DFT results

According to HSE06, tetragonal LiCa₂ScO₄ (space group I4/mmm, No. 139) has a theoretical smallest direct band-gap energy Eg,dir of 5.47 eV. According to HSE06, hexagonal Li2O2 (space group P63/mmc) has a theoretical smallest direct band-gap energy Eg,dir of 4.45 eV. In experiments on it, the optical gap is 3.0 eV (powder, 295 K, UV/Vis diffuse reflectance). According to HSE06, orthorhombic Ba₂Sc₂O₅ (space group Pbam, No. 55) has a theoretical smallest direct band-gap energy Eg,dir of 4.32 eV. At the HSE06 level, tetragonal Tl₂MoSe₄ (space group I4̄2m, No. 121) shows a theoretical smallest direct band-gap energy Eg,dir of 1.96 eV. According to rev-vdW-DF2, orthorhombic BiF₃ (space group Cmcm, No. 63) has a theoretical smallest direct band-gap energy Eg,dir of 4.88 eV. At the HSE06 level, Bi3(TeO6)(BO3) (space group P63) shows a theoretical smallest direct band-gap energy Eg,dir of 4.14 eV and a theoretical band gap with SOC of 3.58 eV. According to HSE06, monoclinic Na₃Li₂IO₆ (space group C2/m, No. 12) has a theoretical smallest direct band-gap energy Eg,dir of 4.39 eV. According to HSE06, orthorhombic K₂CdSn (space group Cmcm, No. 63) has a theoretical smallest direct band-gap energy Eg,dir of 0.59 eV. According to HSE06, monoclinic KGeI₃ (space group Cc, No. 9) has a theoretical smallest direct band-gap energy Eg,dir of 2.76 eV. According to r²SCAN+D4, orthorhombic TiO(OH)₂ (space group Ima2, No. 46) has a theoretical smallest direct band-gap energy Eg,dir of 3.14 eV. According to r²SCAN+rVV10, HgV2O6 (space group P-1) has a theoretical smallest direct band-gap energy Eg,dir of 2.63 eV. According to HSE06, orthorhombic Ag₃I₂Cl (space group Imm2, No. 44) has a theoretical smallest direct band-gap energy Eg,dir of 2.47 eV.